monoclinic Sc3AsS3 (Cm, #8) | MACE-MPA-0 (machine-learned potential) | volume per atom: 29.0 Å³/atom
triclinic C16H4Cl4N4 (P-1, #2), +0.5% biaxial strain parallel to (001) | HSE06+D3(BJ) | volume per atom: 12.8 Å³/atom; vs observed: unstrained C16H4Cl4N4 (P-1): volume 12.89 Å³/atom (296 K, diffraction)